First-principles data

Compound & Symmetry & Theory & Remark & Result & observed \\
\hline
Ru$_4$GeSn$_3$ & R3, rhombohedral & r2SCAN meta-GGA & doubtful: it includes the strain energy of another functional's geometry & E$_{form}$ -0.1 eV per atom & - \\
B2 LuAu & Pm$\bar{3}$m, cubic & PET-MAD-S 1.6 (machine-learned potential) & - & cell volume per atom 21 Å^3/atom & volume 21.35 Å³/atom (diffraction) \\